First-principles data

crystal; symmetry; system; theory; remark; result; experiment
tetragonal ScAgZr2O6; I-42m; on the lattice of ScAgTi2O6; DFT (PBEsol); -; "mean nearest-neighbour (NN) spacing 2.032 Å; mean Zr-site bond distance (CN = 6) 1.978 Å"; -
orthorhombic CdIn2Se4; Aem2; -; DFT (PBE); -; average volume per atom 30.4 Å3/atom; -
tetragonal SnSiS; P4/nmm; at 6 GPa; WC; -; N(E) within ~0.2 eV of E_F 0.226 states/eV per atom; -
hexagonal BN; P-6m2; -1% biaxial strain in the (0001) plane; rev-vdW-DF2; doubtful; hole eff. mass (directional harmonic avg.) 0.901 m_e; -
trigonal ordered Rb0.5Li0.5CuTe; P-3m1; -; PET-OMAD-S (machine-learned potential); -; average volume per atom 23.5 Å3/atom; -
In2O3; Pbcn; +0.5% biaxial strain in the (001) plane; MACE-MPA-0 (machine-learned potential); -; "strain energy 0.530 meV/atom; avg. in-plane stress (+ = tension) 1.319 GPa"; -
Sn2CS2; I4/mmm; -; rVV10; -; average volume per atom 19.4 Å3/atom; -
cubic Sn3P2; Pn-3m; on the lattice of Zn3P2; hybrid DFT (HSE06); -; computed band gap E_g 0.00 eV; -
SiO2; P6222; -3% biaxial strain in the (11-20) plane; PBE+D3(BJ); -; average volume per atom 13.5 Å3/atom; unstrained SiO2 (P6222): volume = 13.23 Å³/atom (diffraction)
cubic Cs2NaYCl6; Fm-3m; -; DFT (PBE); -; "Hill-averaged shear modulus G_H 9.81 GPa; VRH Young's modulus 24.88 GPa; c11 33.97 GPa; c12 9.84 GPa; c44 8.54 GPa"; -
TaWS3Se; -; sheet, +2% uniaxial strain in its plane, at right angles to a shortest lattice vector; DFT (PBE); -; "N(E) within ~0.2 eV of E_F 0.471 states/eV per atom; strain energy 4.180 meV/atom; in-plane uniaxial stress (+ tensile, − compressive) 2.165 N/m"; -
monoclinic ordered ZnSn0.5Ge0.5N2; Pc; +1.5% uniaxial strain along [001]; DFT (PBE); -; "unit-cell parameter a 5.386 Å; unit cell dimension b 6.636 Å; unit-cell parameter c 5.785 Å; volumetric mass density 6.074 g/cm3; mean nearest-neighbour (NN) spacing 1.972 Å; minimum first-shell distance around N 1.883 Å"; -
Cd6S3SeTe2; P3m1; -; DFT (PBEsol); doubtful; "c44 12.13 GPa; VRH Poisson's ratio 0.390; isotropic aggregate V_P 3.525 km s⁻¹; transverse sound velocity v_t of the polycrystalline aggregate 1.499 km s⁻¹; θ_D from elastic constants 165.5 K"; -
tetragonal TiTaMo6; P4/mmm; -; EAM (force field); -; "Hill-averaged shear modulus G_H 105.6 GPa; VRH Young's modulus 275.3 GPa; c11 377.1 GPa; c12 160.7 GPa; c13 162.9 GPa; c33 370.4 GPa"; -
TiCo2Al; P4/mmm; -3% uniaxial strain along [001]; DFT (r2SCAN); -; "N(E) within ~0.2 eV of E_F 0.287 states/eV per atom; Fermi velocity averaged over the Fermi surface 4.460 10⁵ m/s; DOS spin polarization near E_F 90.45 %; largest local magnetic moment (spin contribution) 0.845 μB; strain energy 7.797 meV/atom; uniaxial tensile stress (negative in compression) -7.338 GPa"; unstrained TiCo2Al (Fm-3m): ordered moment = 0.35 μB (for Co)
KNaVF5; Cmcm; -; PBE+U; -; enthalpy of formation -3.10 eV atom⁻¹; -